First-principles data

When Sc6As2PSe3 [C2/m] (+1.2% uniaxial strain along [100]) is calculated with HSE03, the theoretical band gap is 0.0 eV. We ran DFT-r2SCAN on ordered Ga0.2Al0.8Sb [R3m] and found that its density is 4.450 g/cm³, its mean distance to the nearest neighbour is 2.669 Å, its lattice constant a is 4.363 Å, its lattice constant c is 53.41 Å and its mean distance from the Sb site to its 4 nearest neighbours is 2.671 Å. When SrTaNO2 [P4mm] is calculated with DFT (LDA), the hole mass (harmonic mean over directions) is 0.544 m_e. When unstrained ZnTe (F-43m) is measured, the volume is 28.08 Å³/atom (diffraction). When ZnTe [F-43m] (-1.2% uniaxial strain along [001]) is calculated with revTPSS, the volume is 28 Å³ per atom.